Calculated properties

monoclinic CuPb3Se2Te2 (#6) | r²SCAN | formation energy from the elements -0.37 eV atom⁻¹
HfNbTi2O8 (Pmmm), +2% biaxial strain in the (001) plane | r²SCAN | length of lattice vector a 3.111 Å | cell parameter along the b axis 6.784 Å | c 6.619 Å | volumetric mass density 5.885 g/cm³ | mean nearest-neighbor separation 2.007 Å | minimum first-shell distance around O 1.962 Å
MnPdAgIn (F-43m) | revPBE | cell volume per atom 17.8 Å3/atom
cubic dipotassium hexachlorotungstate (#225), +1% biaxial strain in the (001) plane | SevenNet-0 (machine-learned potential) | cell volume per atom 28.6 Å3/atom
orthorhombic barium metatitanate (#38), +1.2% biaxial strain in the (001) plane | rigid-ion Morse (force field) (remark: doubtful) | cell volume per atom 13.0 Å3/atom [experiment: unstrained BaTiO3 (Amm2): volume = 12.85 Å³/atom (diffraction)]
trigonal InGaAl2N4 (#156), +3% uniaxial strain along [0001] | PBE | min. optical phonon freq. at Γ (imag. as negative) 83.71 cm^-1
tetragonal YSiGeNbO8 (#119) | r²SCAN | volumetric mass density 4.947 g/cm³ | mean nearest-neighbor separation 1.764 Å | length of lattice vector a 6.728 Å | c 6.089 Å | ⟨dNN⟩ (Y site, 8-fold coordination) 2.301 Å
orthorhombic Fe6B2Sn5 (#38) | PBE | cell volume per atom 14.8 Å3/atom
monoclinic Mg2RuMnO6 (#14) | PBE+U | length of lattice vector a 5.040 Å | cell parameter along the b axis 5.239 Å | c 9.194 Å | lattice angle β of the conventional cell 121.9 °
ZnGeAs2 (P-4m2) | SevenNet-0 (machine-learned potential) | cell volume per atom 23.6 Å3/atom [experiment: ZnGeAs2 (I-42d): volume = 22.40 Å³/atom (diffraction)]
monoclinic ordered Mg0.25Zn0.75O (#6), +1.5% shear strain between [100] and [001] | PBE+D3 | harmonic mean of the directional hole effective masses 0.636 mₑ
Ge3Si (C2/m) | GW (G0W0@PBE) (remark: doubtful: the step to a band edge, which was taken from another method's bands, may not hold here) | calculated direct gap Eg,dir 1.115 eV
trigonal Cd3Se2Te (#156), +2.4% shear strain between [1-100] and [11-20] | PBE | mean nearest-neighbor separation 2.711 Å | minimum first-shell distance around Te 2.815 Å | longest center-to-vertex distance in the Te coordination polyhedron 2.867 Å
Mg3ZnO4 (Pmm2), -1.5% biaxial strain in the (010) plane | HSE06@PBE | calculated direct gap Eg,dir 4.546 eV
monoclinic manganous bromide (#12) | HSEsol | maximum local spin moment 4.540 μB [experiment: MnBr2 (trigonal, P-3m1): ordered moment = 5 μB (for Mn, 1.35 K)]
tetragonal WAs (#109) | rev-vdW-DF2 | formation energy from the elements 0.25 eV atom⁻¹